DFT results

formula & space group & case & functional & remark & result & experimental value \\
\hline
tin lead oxide Sn3Pb3O8 & #6 & - & SevenNet-0 (machine-learned potential) & doubtful: it relaxed to a cell whose proportions differ from the given one's by over 8% & bulk modulus 45 GPa & - \\
CrSb3S8 & #166 & - & LDA & doubtful: the run may have ended in a false, metastable or unconverged electronic or spin state & maximum local spin moment 0.000 μB & - \\
indium selenide In3Se2 & #43 & - & N12 & - & density of states within about 0.4 eV of the Fermi energy 0.255 states/eV per atom & - \\
NbPt2 & Immm & (110) surface, 11.4 Å film & r2SCAN & - & density of states within about 0.2 eV of the Fermi energy 0.657 states/eV per atom & - \\
In2Ga3As4Sb & #44 & - & PET-OMat-S+D3(BJ) (machine-learned potential) & - & atomic volume 26.3 Å³ per atom & - \\
(010) germanium oxide surface & #33 & d_slab = 7.2 Å & r²SCAN+rVV10 & - & surface energy per unit area 1.72 J/m^2 & - \\
orthorhombic silver indium diselenide & - & - & r²SCAN+rVV10 & - & atomic volume 27.6 Å³ per atom & AgInSe2 (I-42d): volume = 27.27 Å³/atom (diffraction) \\
LuScTa2O8 & P2 & neutral Ta vacancy (site 1 of 2), 24-atom cell & LAK & - & total spin moment per cell 1 μB; maximum local spin moment 0.223 μB & - \\
strontium iron oxide SrFe2O6 & #162 & - & PBEsol & - & atomic volume 12.3 Å³ per atom & - \\
Tl2SeI4 & I4/mmm & (101) surface, 5.9 Å film & HSE06 & - & EA 3.59 eV & - \\
Pd2GeO6 & C2/m & - & r²SCAN+D3(BJ)-ATM & - & electron effective mass m* 1.02 m_e & - \\
Ca3Cu2O4Br2 & #139 & Va_Ca (q = 0) (8-fold site), 33-atom supercell, referenced to the pure elements & r2SCAN & doubtful: it includes the strain energy of another functional's geometry & ΔEf 6.98 eV & - \\
intermetallic V5CoPt4 & #123 & - & r²SCAN+rVV10 & - & atomic volume 13.4 Å³ per atom & - \\
silver vanadium fluoride AgVF6 & #132 & neutral antisite vanadium on the silver sublattice, 32-atom host supercell & r2SCAN & doubtful: differences from other cells or methods may come from unequal k-meshes, smearings or other settings & maximum local spin moment 1.565 μB & - \\
calcium copper indium silicide Ca3CuIn3Si2 & #157 & Va_Si (q = 0), 27-atom supercell, referenced to the pure elements & HSE06 & doubtful: it includes the strain energy of another functional's geometry & ΔEf 0.62 eV & - \\
palladium nickel selenide Pd2NiSe4 & #74 & Ni_Se (q = 0) (next to 2 Ni and 2 Pd), 28-atom host supercell & HSEsol & - & density of states within about 0.4 eV of the Fermi energy 0.334 states/eV per atom & - \\
CoNi2Al4 & R-3m & - & rMS-RPBEl & - & density of states within about 0.4 eV of the Fermi energy 0.263 states/eV per atom & - \\
(110) vanadium mononitride surface & #109 & d_slab = 7.5 Å & HISS & - & ionization potential (IP) 3.62 eV & - \\
strontium calcium ruthenium oxide SrCaRu2O6 & #38 & H_O (site 2 of 4), 1 in every 18 substituted & HSE12s & - & density of states within about 0.4 eV of the Fermi energy 0.250 states/eV per atom & - \\
Y2Ni2Sn & Immm & - & MACE-MPA-0 (machine-learned potential) & - & atomic volume 20.1 Å³ per atom & - \\
Cu2Sb-type manganese aluminum germanide & #129 & Ni_Ge, doped with 25% nickel & vdW-DF-cx & - & density of states within about 0.4 eV of the Fermi energy 0.552 states/eV per atom; degree of spin polarisation around EF -7.34 %; total spin moment per cell 7.964 μB; maximum local spin moment 1.961 μB & - \\
Zr3N2 & R3m & neutral N vacancy (site 1 of 2), 35-atom cell & HSE12s & - & density of states within about 0.4 eV of the Fermi energy 0.511 states/eV per atom & - \\
intermetallic Ta2RhAl3 & #194 & Hf_Ta, 1 in every 12 substituted & LDA & - & density of states within about 0.4 eV of the Fermi energy 0.630 states/eV per atom & - \\
intermetallic SrAu8Ag3 & #8 & - & PBEsol & - & density of states within about 0.4 eV of the Fermi energy 0.243 states/eV per atom & - \\